First-principles data

compound  symmetry  system  method  remark  max. atomic spin moment ms [μ_B]  lab value
Co₂TaV₂Zr  Amm2  -  PBE  -  0.000  -
BaNi₂O₈P₂  R3̄  (101̄0) plane strained biaxially by +0.5%  vdW-DF-cx  -  1.547  unstrained BaNi2O8P2 (R-3): ordered moment 2 μB (for Ni, 4.2 K, neutron diffraction)
Na5MnO5  C2/c  spins alternating (001) planes  r2SCAN  -  1.949  -
ReS₂Te₂V  P6̄m2  -  HSEsol  -  1.190  -
O₆Sc₂TiY  R32  at 15 GPa  mBJ  -  0.865  -
O₆RuSr₂Ti  P4/mmm  (001) plane strained biaxially by -2.25%  RPBE  doubtful  0.061  -
La2CoAlO6  P4/mmm  -  PBE  doubtful  1.059  -
Cs₄F₁₂HgNi₃  Cmmm  -  PBE+U  -  1.850  -